Y-Zn-In compound Y₆Zn₅In in Immm | r2SCAN meta-GGA | mean atomic volume 23 Å³/atom
BPS4 in P222 | r²SCAN+rVV10 | mean atomic volume 21 Å³/atom; vs experiment: BPS4 (I222): volume 22.15 Å³/atom (diffraction)
BaLaFeNbO6 in I-4 | r²SCAN+U | mean atomic volume 13 Å³/atom
rubidium potassium bromide (RbK₂Br₃) in Immm | r²SCAN+rVV10 | mean atomic volume 37 Å³/atom
rubidium neodymium thulium selenide (Rb₃NdTm₂Se₆) in C2/m | r²SCAN+rVV10 | mean atomic volume 30 Å³/atom
PdS in P42/mmc | r2SCAN meta-GGA | mean atomic volume 19 Å³/atom; vs experiment: PdS (P42/m): volume 17.08 Å³/atom (diffraction)
RuAlSi in P-1 | r2SCAN meta-GGA | mean atomic volume 13 Å³/atom
CuAlIBr₃ in P1 | r²SCAN+rVV10 | mean atomic volume 30 Å³/atom
Ni₇AlSb₂P₂ in I4/mmm | r2SCAN meta-GGA | mean atomic volume 14 Å³/atom
calcium titanium nitride (CaTiN₂) in P4/nmm | r2SCAN meta-GGA | mean atomic volume 13 Å³/atom; vs experiment: CaTiN2 (Pmmn): volume 13.41 Å³/atom (293 K, diffraction)
strontium lanthanum indium oxide (Sr₂LaInO) in P4/mmm | r²SCAN+rVV10 | mean atomic volume 27 Å³/atom
Zr-Ga-Al compound Zr₂Ga₃Al₃ in Pmmm | r2SCAN meta-GGA | mean atomic volume 17 Å³/atom
Y-Pt-Au compound Y₂PtAu₃ in Pmm2 | r2SCAN meta-GGA | mean atomic volume 21 Å³/atom
BiSc2NpO8 in Cmmm | r2SCAN meta-GGA | mean atomic volume 13 Å³/atom
hydrogen sulphide in Pbcm | r²SCAN+rVV10 | mean atomic volume 14 Å³/atom; vs experiment: H2S (P42): volume 15.50 Å³/atom (diffraction)
Y₃SiO in Pnma | r2SCAN meta-GGA | mean atomic volume 21 Å³/atom
Ba-Ag-Au compound BaAg₆Au₆ in Immm | r2SCAN meta-GGA | mean atomic volume 20 Å³/atom
Ba₄AsPBr₂ in P2/m | r²SCAN+rVV10 | mean atomic volume 37 Å³/atom
bismuth iridium sulfide (BiIr₄S₈) in C2/m | r2SCAN meta-GGA | mean atomic volume 18 Å³/atom
dysprosium titanium germanide (DyTiGe) in P4/nmm | r2SCAN meta-GGA | mean atomic volume 21 Å³/atom; vs experiment: volume 20.63 Å³/atom (diffraction)
Pa₂SeCl₈ in C2/m | r²SCAN+rVV10 | mean atomic volume 34 Å³/atom
La₂Pd₆BSb in R3̄m | r2SCAN meta-GGA | mean atomic volume 19 Å³/atom
BaSrNi₄V₄O₁₆ in I4̄c2 | r²SCAN+U | mean atomic volume 12 Å³/atom
Cu2NiTaO6 in P1 | r²SCAN+U | mean atomic volume 10 Å³/atom